Simulation summary

B3LYP run on BaPbAsI [Pmm2] finished: computed direct band gap = 1.738 eV
DFT (LDA) run on In2AlP3 [I-4m2] finished: computed direct band gap = 1.144 eV
r2SCAN+D3(BJ) run on Al1 B2 N2 P1 [No. 187], at 2 GPa (remark: doubtful: the gap is so narrow that the bands may be crossed or inverted) finished: computed direct band gap = 0.112 eV
HSE06@PBE run on C4 Cd1 N4 S4 Zn1 [No. 82], +2.4% uniaxial strain along [001] finished: computed direct band gap = 4.992 eV
DFT-r2SCAN run on Ge1 Si1 [No. 186] finished: computed direct band gap = 0.621 eV
LAK run on Cd1 O3 Sn1 [No. 12] finished: computed direct band gap = 1.378 eV [observed: Cd1 O3 Sn1 (Pnma): optical gap 3.0 eV (at an unstated temperature)]
vdW-DF-cx run on Ge3 N8 Sn3 [No. 146], -2.4% biaxial strain in the (0001) plane, other dimensions held finished: computed direct band gap = 1.143 eV
HSE06@PBE run on Li7 Nb1 O6 [No. 146], +3% biaxial strain in the (10-10) plane, other dimensions held finished: computed direct band gap = 5.969 eV
DFT (LDA) run on Ge2SbGaSe5 [P3m1] (remark: doubtful: the gap is so narrow that the bands may be crossed or inverted) finished: computed direct band gap = 0.383 eV
DFT-r2SCAN run on N4 Si3 [No. 159], on the lattice of Ge3N4 finished: computed direct band gap = 3.811 eV [observed: unstrained N4 Si3 (P31c): optical gap 5.6 eV (powder, diffuse reflectance edge)]
LDA (VWN) run on h-BN finished: computed direct band gap = 3.412 eV [observed: BN (hexagonal layered, P63/mmc): smallest direct gap 6.36 eV (film, 300 K, photocurrent excitation spectroscopy)]
DFT-PBEsol run on Ca1 F8 Ga2 H2 Sr1 [No. 139], +1% biaxial strain in the (100) plane finished: computed direct band gap = 4.438 eV
HSE06@PBE run on K1 Mg1 Sb1 [No. 129], -4.5% biaxial strain in the (110) plane finished: computed direct band gap = 1.863 eV
PBE+D3 run on BiInSe2Te [R3m] finished: computed direct band gap = 0.491 eV
HSE06@PBE run on Al1 O3 Y1 [No. 167], +1.5% uniaxial strain along [0001], other dimensions held finished: computed direct band gap = 7.093 eV
DFT-HSE06 run on Cd1 I2 [No. 137], on the lattice of HgI2 finished: computed direct band gap = 3.140 eV [observed: Cd1 I2 (P63mc): smallest direct gap 3.8 eV (at an unstated temperature, by optical reflectivity, on a single crystal)]